DFT results

Task: estimate the r2SCAN result for PtW8 [I4/mmm] (at p = 12 GPa).
Answer: cell parameter a 9.329 Å, unit cell dimension c 3.190 Å, crystal density 19.93 g/cm3, mean nearest-neighbour (NN) spacing 2.687 Å, minimum first-shell distance around W 2.654 Å and longest W–X distance (X = first-shell neighbor) 3.190 Å

Task: estimate the HSE06 result for Sc5Ge3 [P6_3/mcm] (uniaxially strained by +2.4% along [1-100]).
Answer: computed band gap Eg 0.00 eV

Q: What does OFR2 give for Hf2Al2C3 [C2/m]?
A: The computed band gap Eg is 0.00 eV.

Measurements on unstrained NiAs2 (Pnnm) find a volume of 16.29 Å³/atom (diffraction).
Q: What does r2SCAN give for rammelsbergite (NiAs2) ((001) plane strained biaxially by +0.75%)?
A: The atomic volume is 16.4 Å³/atom.

Task: estimate the HSE06 result for V2TiSrO8 [P-3m1].
Answer: cell parameter a 5.488 Å, unit cell dimension c 6.730 Å, crystal density 3.456 g/cm3, mean nearest-neighbour (NN) spacing 1.786 Å, minimum first-shell distance around V 1.625 Å and longest V–X distance (X = first-shell neighbor) 1.723 Å

Task: estimate the MS-PBEl result for NbHf2Se3Te3 [P3m1] ((0001) plane strained biaxially by -1%).
Answer: DOS near EF (about ±0.2 eV) 0.430 states/eV per atom

Task: estimate the PBEsol result for a 2D sheet of CdCl2.
Answer: formation enthalpy -1.15 eV per atom

Task: estimate the RPA@r2SCAN result for Li2IrMg [F-43m] (remark: doubtful: it includes the strain energy of another functional's geometry).
Answer: structural energy difference relative to the I4/mmm form -37.47 meV/atom

As measured, unstrained Sc2O3 (cubic, Ia-3) has a band gap of 6.0 eV.
Q: What does PBEsol give for Sc2O3 [Pbca] (+3.6% biaxial strain in the (100) plane)?
A: The computed band gap Eg is 3.79 eV.

Task: estimate the PBEsol result for In2O3 [C2/m] (at p = 10 GPa).
Answer: directionally averaged hole effective mass (harmonic mean) 1.168 m_e

Task: estimate the SCAN+rVV10 result for Al3CuPtNi [Pmm2].
Answer: computed band gap Eg 0.00 eV

Task: estimate the HSE06 result for ordered Ba0.5Sr0.5TlI3 [R3] (uniaxially strained by +4.5% along [0001], zero transverse strain).
Answer: computed lowest direct band-gap energy E_dir 4.337 eV and median energy of optical transitions 6.659 eV

As measured, unstrained AlFe (Pm-3m) has an ordered moment of 0 μB (for Fe).
Q: What does MS0 give for B2 AlFe (uniaxially strained by +2% along [110], zero transverse strain) (remark: doubtful: the cells may be in different spin or electronic states, so their differences needn't come from the stated change)?
A: The DOS near EF (about ±0.2 eV) is 0.450 states/eV per atom, the mean Fermi velocity ⟨vF⟩ is 3.995 10⁵ m/s, the electron spin polarization in an energy window around EF is -63.60 %, the largest local magnetic moment (spin contribution) is 0.769 Bohr magnetons, the strain energy Es is -52.53 meV/atom and the axial stress under uniaxial loading (tensile positive) is -3.896 GPa.

Task: estimate the HSE06 result for V2LuLaO8 [I-4m2] ((100) plane strained biaxially by -2.4%).
Answer: computed lowest direct band-gap energy E_dir 4.592 eV

Task: estimate the rVV10 result for β-O [R-3m] ((0001) plane strained biaxially by +2%).
Answer: magnetic moment per atom 1.00 μ_B/atom

Q: What does PET-OMAD-S (machine-learned potential) give for RuCuZn2 [R-3m]?
A: The formation enthalpy is 0.00 eV per atom.